crystal & space group & system & functional & remark & result & experiment \\
\hline
Ag$_2$FBr & P4/nmm & - & revPBE & doubtful: it relaxed to a cell whose proportions differ from the given one's by over 8% & volume 25 Å³/atom & - \\
Fe$_2$PtNi & P2/m & +1.5% biaxial strain in the (001) plane, other dimensions held & RPBE & - & net magnetic moment 1.7 μB/atom & - \\
Li$_2$GaAlGe$_2$ & R3m & - & GGA-PBE & - & formation energy -0.3 eV/atom & - \\
CuAu-type InGaP$_2$ & - & +1.5% uniaxial strain along [110] & GFN1-xTB (tight binding) & without LO-TO splitting & highest zone-center phonon frequency 333 cm-1 & unstrained InGaP2 (alloy, F-43m): highest zone-centre phonon = 372 cm⁻¹ (infrared transmission) \\
cadmium sulfide & P6$_3$mc & on the lattice of CdSe & GGA-PBE & - & elastic constant C33 56.45 GPa; elastic constant C44 16.21 GPa; Poisson's ratio (Hill average) 0.230; longitudinal speed of sound in a polycrystal 3.573 km/s; transverse speed of sound in a polycrystal 2.117 km/s; elastic Debye temperature 225.1 K & unstrained CdS (P63mc): longitudinal speed of sound = 4.5 km/s (300 K), transverse speed of sound = 1.8 km/s (300 K); unstrained CdS (hexagonal, P63mc): Poisson's ratio = 0.38 (293 K, polycrystal average from single-crystal data); unstrained CdS (wurtzite, P63mc): C33 = 93.8 GPa (300 K), C44 = 14.3 GPa (single crystal, isothermal, static bending and torsion), Debye temperature = 215 K (calorimetric, low-temperature limit) \\
TaW$_2$Mo$_2$ & C2/m & +1.6% biaxial strain in the (001) plane, other dimensions held & r2SCAN meta-GGA & - & mean distance to the nearest neighbour 2.765 Å; shortest distance from Mo to its first shell of neighbours 2.763 Å; longest distance from Mo to its first shell of neighbours 2.856 Å & - \\
Cu2InScO4 & P-31m & +1.5% uniaxial strain along [0001] & GGA-PBE & - & calculated smallest direct gap 1.152 eV & - \\
Cd$_3$Mg$_4$O$_7$ & Imm2 & +0.5% uniaxial strain along [010] & r2SCAN meta-GGA & - & longest distance from Cd to its first shell of neighbours 2.221 Å; mean transverse strain -0.183 % & - \\
HfCu & P$\bar{6}$m2 & - & GGA-PBE & - & density of states within about 0.2 eV of the Fermi level 0.989 states/eV per atom; mean Fermi velocity 3.117 10⁵ m/s & - \\
Hf$_2$TiMoSi$_4$ & Pmmm & - & PET-OMAD-S (machine-learned potential) & - & formation energy -0.4 eV/atom & - \\
HfSi$_2$O$_6$ & C222 & -2.4% biaxial strain in the (100) plane, other dimensions held & PBE0 & - & calculated smallest direct gap 7.661 eV & - \\
HfZrNbS$_6$ & P3m1 & - & r2SCAN+rVV10 & - & calculated band gap 0.0 eV & - \\
TlPbCl$_2$Br & Pmma & - & GGA-PBEsol & - & formation energy -1.0 eV/atom & - \\
In$_3$GaSe$_4$ & I$\bar{4}$2m & - & r2SCAN meta-GGA & - & density 5.564 g/cm³; mean distance to the nearest neighbour 2.676 Å; lattice constant a 8.132 Å; lattice constant c 6.590 Å; mean distance from the Se site to its 2 nearest neighbours 2.527 Å & - \\
SnSSe & C2/m & +1% uniaxial strain along [010] & PET-OMAD-S+D3(BJ) (machine-learned potential) & - & volume 22 Å³/atom & - \\
Ga2NP & P3m1 & -3% biaxial strain in the (0001) plane & PET-OMat-S (machine-learned potential) & - & energy relative to the unstrained cell 19.12 meV/atom; mean in-plane stress, positive in tension -6.446 GPa & - \\
SnSi$_6$C$_7$ & R3m & - & HSE06 hybrid DFT & - & calculated smallest direct gap 3.375 eV & - \\
Ge$_2$Y$_2$Te$_5$ & P$\bar{3}$m1 & - & DFT-LDA & - & volume 29 Å³/atom & - \\
CsK$_3$Se$_6$ & Cm & - & PET-MAD-S 1.6 (machine-learned potential) & - & volume 33 Å³/atom & - \\
Ba$_2$Ag$_2$CSe & P$\bar{6}$m2 & at 0.5 GPa & GGA-PBE & doubtful & density of states within about 0.2 eV of the Fermi level 0.103 states/eV per atom & - \\
Cu$_2$SeBr$_2$ & Pmmm & at 1 GPa & r2SCAN+D3(BJ) & - & density of states within about 0.2 eV of the Fermi level 0.784 states/eV per atom & - \\
HfZrSe$_2$Te$_2$ & Pm & - & DFT-LDA & - & density of states within about 0.2 eV of the Fermi level 0.210 states/eV per atom & - \\
ScBN$_2$ & P4/mmm & - & PET-OMAD-S (machine-learned potential) & without LO-TO splitting & highest zone-center phonon frequency 745 cm-1 & - \\
InB$_3$N$_4$ & Imm2 & at 3 GPa & r2SCAN+rVV10 & - & lattice constant a 2.674 Å; lattice constant b 12.35 Å; lattice constant c 5.086 Å; density 4.020 g/cm³; mean distance to the nearest neighbour 1.519 Å; mean distance from the In site to its 3 nearest neighbours 1.874 Å & - \\
CaSrFeBiO$_6$ & F$\bar{4}$3m & at 4 GPa & MACE-MPA-0 (machine-learned potential) & - & volume 13 Å³/atom & - \\
TiCu & P4/nmm & - & DFT-LDA & - & lattice constant a 3.043 Å; lattice constant c 5.780 Å; density 6.915 g/cm³; mean distance to the nearest neighbour 2.536 Å; shortest distance from Cu to its first shell of neighbours 2.495 Å; longest distance from Cu to its first shell of neighbours 2.683 Å & a = 3.118, c = 5.921 Å (θ-CuTi); TiCu (amorphous): density = 6.25 g/cm³ \\
sodium bismuth sulfide & R$\bar{3}$m & +1% uniaxial strain along [11-20] & HSE03 & - & calculated band gap 1.9 eV & NaBiS2 (alloy, Fm-3m): band gap = 1.4 eV (nanostructure, optical absorption) \\
K$_2$GeAs$_2$ & Ibam & +3% biaxial strain in the (001) plane & GLLB-SC & - & hole mass (harmonic mean over directions) 1.314 m_e & - \\
K2MgHfO4 & C2/m & +2% uniaxial strain along [001] & WC & - & hole mass (harmonic mean over directions) 2.014 m_e & - \\
Li$_4$NiHg$_2$Sn & R3m & +0.8% uniaxial strain along [0001] & PET-OMat-S (machine-learned potential) & - & energy relative to the unstrained cell 0.225 meV/atom; uniaxial stress, positive in tension 0.542 GPa & - \\
CoPt$_3$GeSi$_3$ & Pm & +0.75% uniaxial strain along [100] & GGA-PBE & - & volume 15 Å³/atom & - \\
SrZnH$_2$F$_2$ & Cmmm & - & PBE+D2 & - & calculated smallest direct gap 0.852 eV & - \\